When CoNiAl2 (P4/mmm) is calculated with EAM (force field), the cell volume per atom is 13.2 Å3/atom.
We ran GLLB-SC on a sheet of GeBi2Te4 and found that its hole effective mass m_h* harmonically averaged over directions is 0.656 m_e.
We ran DFT (PBE) on BiAlO₃ (R3m) (under 7.5 GPa) and found that its electron effective mass m* is 0.27 m_e.
When InCu₃O₂ (Pmma) is calculated with DFT (PBE) (remark: doubtful: the average over energy may be far from the value at the Fermi level itself, and can even change the other way), the mean density of states in a window of roughly ±0.4 eV centred on E_F is 0.155 states/eV per atom.
When a two-dimensional structure of chromium germanium tritelluride is calculated with DFT (PBEsol), the maximum local spin moment is 2.992 Bohr magnetons.
When PbAl₂SnO₆ (P4/mmm) is calculated with DFT-LDA, the cell volume per atom is 10.1 Å3/atom.
In experiments on unstrained NbC (Fm-3m), the volume is 11.16 Å³/atom (diffraction). When columbium carbide (F4̄3m) (+1.5% uniaxial strain parallel to [111]) is calculated with PET-OMat-S (machine-learned potential), the cell volume per atom is 14.4 Å3/atom.
When Pb₂SrCl₆ (I4/mmm) is calculated with PET-OMAD-S (machine-learned potential) (remark: without LO-TO splitting), the ω_max(Γ) is 255 cm^-1.
When LaBiRu₂O₆ (R3) is calculated with DFT (PBE), the cell length a is 5.766 Å, the cell parameter along the c axis is 13.13 Å, the density ρ is 8.511 g cm⁻³ and the average nearest-neighbor distance is 2.122 Å.
As measured, unstrained ZnSe (zincblende, F-43m) has a static permittivity of 9.2. When zinc blende ZnSe ((001) biaxial strain, ε = +1.2%) is calculated with DFT (PBEsol) (remark: doubtful), the static dielectric constant κ is 10.5.
When ordered HgSe₀.₅Te₀.₅ (R3m) ((101̄0) biaxial strain, ε = +3%) is calculated with DFT (PBEsol), the ΔE vs. the undeformed cell is 10.61 meV per atom and the mean in-plane stress σ_∥ (positive = tensile) is 1.817 GPa.
When TiMoN₂ (Pmm2) (in the CrMoN₂ lattice) is calculated with DFT-LDA, the mean density of states in a window of roughly ±0.2 eV centred on E_F is 0.074 states/eV per atom.
When TaVO₅ (P2/m) is calculated with r2SCAN meta-GGA, the calculated E_gap is 1.08 eV.
When ordered PbZr₀.₅Ti₀.₅O₃ (Pmm2) (-1.5% uniaxial strain parallel to [010]) is calculated with DFT (PBEsol), the cell length a is 4.016 Å, the b is 7.821 Å, the cell parameter along the c axis is 4.316 Å, the density ρ is 7.956 g cm⁻³, the average nearest-neighbor distance is 2.031 Å and the shortest center-to-vertex distance in the Zr coordination polyhedron is 1.966 Å.
When LiBiV₂O₇ (C2) (+1.6% uniaxial strain parallel to [001]) is calculated with DFT (PBEsol), the cell volume per atom is 13.8 Å3/atom.
Experiment gives CsMnCl3 (R-3m) a = 7.288, c = 27.44 Å (CsMnCl3-I, rhombohedral) and a density of 3.48 g/cm³ (CsMnCl3 I (rhombohedral, 9-layer), immersion). When caesium manganese chloride (R3̄m) is calculated with DFT (PBEsol) (remark: not the ground state), the cell length a is 7.203 Å, the cell parameter along the c axis is 26.95 Å, the density ρ is 3.631 g cm⁻³ and the average nearest-neighbor distance is 2.718 Å.
When a two-dimensional structure of ordered W₀.₅Mo₀.₅Te₂ (isotropic in-plane strain of +1.2%) is calculated with DFT (PBEsol), the electron effective mass m* is 0.40 m_e.
We ran SevenNet-l3i5+D3(BJ) (machine-learned potential) on ordered Hf₀.₅Zr₀.₅S₂ (P3̄m1) (+4.5% biaxial (0001) strain at constant perpendicular cell length) (remark: without LO-TO splitting) and found that its ω_max(Γ) is 331 cm^-1.
We ran DFT (PBE) on LaPb₂TaO₆ (R3) (ordered R3 structure with 64% unlike-atom pairs) and found that its relative energy vs. the R3̄ ordering with 73% heteroatomic pairs is 29.67 meV per atom.
We ran DFT (PBEsol) on SnGeSi2O8 (Cmm2) (+3.6% uniaxial strain along [100]) and found that its calculated E_gap is 2.20 eV.
We ran SevenNet-l3i5 (machine-learned potential) on Mn₃Ga (P2₁/m) ((010) biaxial strain, ε = +0.5%) (remark: doubtful) and found that its cell volume per atom is 12.1 Å3/atom.
When CdGeBr₆ (R3) (in the CdSnBr₆ lattice) is calculated with PBE+D3(BJ), the static dielectric constant κ is 8.2.
When Ni₂Cu₃Al₃ (P4mm) is calculated with r2SCAN meta-GGA, the mean density of states in a window of roughly ±0.2 eV centred on E_F is 0.379 states/eV per atom.
When ordered Ta₀.₅Nb₀.₅Mo (P2/m) is calculated with DFT (PBE), the cell volume per atom is 16.9 Å3/atom.
When GaRu3C (Pm-3m) (on the lattice of ZrRu3C) is calculated with DFT (PBE), the mean density of states in a window of roughly ±0.2 eV centred on E_F is 1.029 states/eV per atom, the Hill-averaged shear modulus G_H is 103.2 GPa, the Young's modulus (Voigt–Reuss–Hill average) is 263.9 GPa, the elastic stiffness c11 is 396.2 GPa, the elastic stiffness c12 is 99.47 GPa and the elastic stiffness c44 is 80.66 GPa.
When PbSbAsO₆ (P312) ((0001) biaxial strain, ε = -1%) is calculated with WC, the calculated E_gap is 1.87 eV.
When IrRhPd2 (C2/m) (-3% uniaxial strain along [001]) is calculated with DFT (PBEsol), the cell volume per atom is 13.9 Å3/atom.
We ran r2SCAN meta-GGA on LiTaO3 (R-3c) (at 8 GPa) and found that its electron effective mass m* is 0.67 m_e.
When Au₄InAs (F4̄3m) is calculated with DFT (PBEsol) (remark: doubtful), the mean density of states in a window of roughly ±0.2 eV centred on E_F is 0.358 states/eV per atom.
When ZnS (zinc blende, F-43m) is measured, the band gap is 3.68 eV (direct, bulk). When 10H-zinc monosulfide is calculated with HSE06@PBE, the calculated E_gap is 3.42 eV.
When MoReS2Te2 (P-6m2) is calculated with rev-vdW-DF2, the cell volume per atom is 21.2 Å3/atom.
We ran DFT (PBE) on InGaScAlO₆ (Cm) and found that its electron effective mass m* is 0.33 m_e.